Calculated properties

BiAlO3 [R3m] / SevenNet-0+D3(BJ) (machine-learned potential) / volume: 13 Å³/atom
SrCaTi2O6 [I-42m], -0.8% biaxial strain in the (001) plane / PBEsol / volume: 11 Å³/atom
wurtzite InN [P63mc] / PBE / volume: 16 Å³/atom [measured: volume 15.39 Å³/atom (diffraction)]
HfGeO4 [Cmmm] / r2SCAN+D3(BJ) / volume: 11 Å³/atom [measured: HfGeO4 (I41/a): volume 10.34 Å³/atom (diffraction)]
Pt4Ni4Ge3Ti5 [Pm] / MACE-MPA-0 (machine-learned potential) / volume: 15 Å³/atom
SnCdSeTe [R3m] / PBEsol / volume: 27 Å³/atom
ScAg2Al [Fm-3m] / PBE / volume: 18 Å³/atom [measured: volume 17.68 Å³/atom (diffraction)]
ZrTi [Pm-3m], at 10 GPa / PBE / volume: 18 Å³/atom
NbTiSiGe [Pmm2] / PBEsol / volume: 15 Å³/atom
InGaAsSb [R3m], at 4 GPa / PET-OMat-S (machine-learned potential) / volume: 28 Å³/atom
MgCu2 [I4/mmm] / PET-MAD-S 1.6 (machine-learned potential) / volume: 14 Å³/atom [measured: MgCu2 (Fd-3m): volume 14.42 Å³/atom (diffraction)]
MgCdZn2Te4 [Pm] / PBEsol / volume: 31 Å³/atom
Ba3ZrTi2O9 [P4mm], at 10 GPa / PET-OMat-S (machine-learned potential) / volume: 13 Å³/atom
CuPt7 [Fm-3m], +1% uniaxial strain along [110] / EAM (force field) / volume: 15 Å³/atom [measured: unstrained CuPt7 (Fm-3m): volume 14.77 Å³/atom (diffraction)]
C15 ZrZn2, at 7.5 GPa / PBEsol / volume: 15 Å³/atom [measured: ZrZn2 (Fd-3m) at ambient pressure: volume 16.86 Å³/atom (diffraction)]
H4NF-I / PBEsol / volume: 10 Å³/atom [measured: volume 10.17 Å³/atom (diffraction)]
MnFeSb2O6 [Cm] / PBE / volume: 14 Å³/atom
LaTiTaO6 [Pna2_1], -0.75% biaxial strain in the (001) plane / PET-OMAD-S+D3(BJ) (machine-learned potential) / volume: 12 Å³/atom
YAl3N4 [Cmmm] / PET-MAD-S 1.6 (machine-learned potential) / volume: 10 Å³/atom
Na2NbSbO6 [R-3], R-3 order with 0% unlike pairs / PBE / volume: 13 Å³/atom
ZrTiMo2Si4 [Pmm2], -2% uniaxial strain along [001] / PBE / volume: 16 Å³/atom
WCrO6 [P4/mmm] / r2SCAN / volume: 13 Å³/atom
rock salt TiN [Fm-3m] / r2SCAN / volume: 9 Å³/atom [measured: volume 9.51 Å³/atom (diffraction)]
15R-ZnS, at 6 GPa / Stillinger-Weber (force field) / volume: 19 Å³/atom [measured: ZnS (15-layer polytype, R3m) at ambient pressure: volume 19.85 Å³/atom (diffraction)]